La20Cu9O40 in P-1 / r²SCAN / volume: 13.7 A^3/atom
rhombohedral Nb₇Mn₆ in #166 / r²SCAN / formation energy from the elements: -0.01 eV atom⁻¹
trigonal K₃USi₂O₈ in #164 / r²SCAN+U / formation energy from the elements: -2.90 eV atom⁻¹
SrCeN2 in R-3m / HSE / theoretical band gap: 2.12 eV
rhombohedral CdIn₆Cl₈ in #148 / r²SCAN+rVV10 / formation energy from the elements: -1.06 eV atom⁻¹
La3Ir2Pt2Si4 in Immm, 193Ir Mössbauer spectrum / r²SCAN / isomer shift (IS) at the Ir site relative to Ir metal: 0.00 mm/s
Hf2Pt3Au in P4mm / r²SCAN / real relative permittivity (n² − k²) at 633 nm: 8.3 / imaginary permittivity ε″ at 633 nm: 7.5
hexagonal BaSr₆Ca₆ in #191 / r²SCAN / D_calc: 2.16 g/cc
hexagonal lanthanum sulfofluoride in #187 / HSE / theoretical band gap: 2.56 eV [measured: LaSF (P4/nmm): band gap = 2.8 eV (optical absorption edge)]
orthorhombic BaTeS₂ in #44 / r²SCAN+rVV10 shifted to the HSE06 gap / refractive index along the a axis at 589 nm: 2.55 / refractive index n_b at 589 nm: 2.90 / refractive index at 589 nm for light polarized along c: 2.60
orthorhombic Hf₂As in #58 / r²SCAN / Hf 5d orbital occupancy per atom: 3.1 / Hf 5d-band center vs. E_F (occupied states): -2.21 eV / As 4s orbital occupancy per atom: 1.4 / As 4s-band center vs. E_F (occupied states): -12.15 eV / As 4p orbital occupancy per atom: 3.7 / As 4p-band center vs. E_F (occupied states): -4.25 eV
trigonal cadmium dihydroxide in #164 / r²SCAN+rVV10 shifted to the HSE06 gap / static refractive index n(0): 1.75 / high-frequency relative permittivity: 3.07 / refractive index at 589 nm: 1.78 / Δn (long-wavelength limit): 0.083 / birefringence at 589 nm: 0.104 / reciprocal dispersive power: 35 [measured: refractive index = 1.7 (at 589 nm, least principal value)]
orthorhombic Ba₂LaMnTe₅ in #36 / r²SCAN+rVV10 / maximum spin moment within an atomic sphere: 4.16 μB / energy of the lowest competing magnetic order relative to the lowest altermagnetic order: -39 meV per magnetic atom
Ba2IrZn3Sn4 in P-4m2 / r²SCAN / worst-axis ρ_0λ: 46.2 ×10⁻¹⁶ Ω m²
monoclinic CsNaMnCl₄ in #11 / r²SCAN+U+rVV10 / magnitude of C_Q(Na): 1.75 MHz / frequency of the uppermost Na NQR line: 0.902 MHz / V_zz(Mn): 2.08 ×10²¹ V/m² / EFG asymmetry (Mn): 0.57 / magnitude of C_Q(Mn): 16.6 MHz / frequency of the uppermost Mn NQR line: 4.71 MHz
monoclinic SnGe(PO₄)₂ in #12 / r²SCAN / Sn 5s orbital occupancy per atom: 1.9 / centre of gravity of the occupied Sn 5s states with respect to the top of the valence band: -3.12 eV / Sn 5p orbital occupancy per atom: 0.8 / centre of gravity of the occupied Sn 5p states with respect to the top of the valence band: -3.90 eV / Ge 4s orbital occupancy per atom: 0.6 / centre of gravity of the occupied Ge 4s states with respect to the top of the valence band: -10.20 eV